{"compound": "WC-type tantalum nitride", "system": "+2.25% shear strain between [1-100] and [11-20]", "method": "SG4", "mean density of states in a window of roughly ±0.2 eV centred on E_F [states/eV per atom]": 0.029, "E(ε) − E(0) [meV per atom]": 3.879, "shear stress σ_s [GPa]": 5.265}
{"compound": "GdMnSi", "space_group": "P4/nmm, tetragonal", "system": "-0.5% biaxial strain in the (100) plane", "method": "GGA-PBEsol", "average volume per atom [Å^3/atom]": 17.8}
{"compound": "Ag3AsO4 (silver arsenate)", "space_group": "P-43n, cubic", "system": "at 4 GPa", "experiment": "Ag3AsO4 (P-43n): optical gap = 1.55 eV (from a Tauc plot for direct transitions, at an unstated temperature, by diffuse reflectance, on a powder)", "method": "HSE", "remark": "doubtful", "calculated lowest direct bandgap [eV]": 1.293}
{"compound": "Pd2AuAgSn4", "space_group": "P-3m1, trigonal", "method": "MACE-MPA-0 (machine-learned potential)", "remark": "without LO-TO splitting", "highest-frequency Γ mode without LO–TO splitting [cm-1]": 174}